Simulation summary

## Cu2TeSe2 in C2/m
r2SCAN+rVV10 results
V/N: 20 Å³/atom

## IrSn₂Y₂ in C2/m
DFT (r2SCAN) results
V/N: 24 Å³/atom

## Mn₃O₆W in R3̄
r2SCAN+U results
V/N: 12 Å³/atom
experimental value: volume 11.96 Å³/atom (diffraction)

## Lu₂O₅Zr in C2/m
DFT (r2SCAN) results
V/N: 13 Å³/atom